Simulation summary

## Cd2HfSnO6 in I4/m
RPBE results
calculated lowest direct bandgap: 1.228 eV

## La3AgSnS7 in P63, on the lattice of La3AgGeS7
HSE06@PBE results
calculated lowest direct bandgap: 3.403 eV

## hexagonal GST-147, -0.5% uniaxial deformation along [0001]
HSE06@PBE results
remark: doubtful: the step to a band edge, which was taken from another method's bands, may not hold here
calculated lowest direct bandgap: 0.252 eV

## CsBa2AsCl2 in P-6m2, +2.25% uniaxial strain along [11-20]
GW (G₀W₀@PBE) results
calculated lowest direct bandgap: 1.727 eV

## As3RbZn4 in P4/mmm, (001) biaxial strain, ε = -1.5%
PBE results
remark: doubtful: the gap is so narrow that the bands may be crossed or inverted
calculated lowest direct bandgap: 0.056 eV
experiment: unstrained As3RbZn4 (P4/mmm): band gap 0.58 eV (polycrystal, Arrhenius fit of intrinsic resistivity above 595 K)

## LiO6RbTa2 in Amm2, (001) biaxial strain, ε = -2%
HSE06@PBE results
calculated lowest direct bandgap: 4.918 eV

## C2O6Sn in C2
r2SCAN results
calculated lowest direct bandgap: 3.887 eV

## AlGa3N4 in P3m1, [0001] axis strained by +2%, remaining dimensions unchanged
r2SCAN results
calculated lowest direct bandgap: 2.495 eV
experiment: AlGa3N4 (alloy, P63mc): band gap 3.95 eV (film, 106 nm, 300 K, spectroscopic ellipsometry)

## Al2InO6Sc in R3, (10-10) biaxial strain, ε = +2%
rSCAN results
calculated lowest direct bandgap: 4.128 eV

## cubic aluminum arsenide
SCAN results
calculated lowest direct bandgap: 2.527 eV
experiment: smallest direct gap 3.14 eV (zincblende, 300 K, transmission)

## GeO6Si2 in C222, (100) biaxial strain, ε = -1%
LDA results
calculated lowest direct bandgap: 4.699 eV

## Ga2AlBN4 in P3m1, at 8 GPa
GW (G₀W₀@PBE) results
calculated lowest direct bandgap: 4.715 eV

## MgS4Te2Zn5 in P3m1, (0001) biaxial strain, ε = +3%
PBEsol results
calculated lowest direct bandgap: 0.333 eV

## Al5As4InP2 in Pmm2
GW (G₀W₀@PBE) results
calculated lowest direct bandgap: 1.961 eV

## N2PbSi in P3m1
HSE06@PBE results
calculated lowest direct bandgap: 1.904 eV

## hexagonal gallium nitride, (0001) biaxial strain, ε = -0.75%
PBEsol results
calculated lowest direct bandgap: 1.932 eV
experiment: unstrained GaN (P63mc): band gap 3.34 eV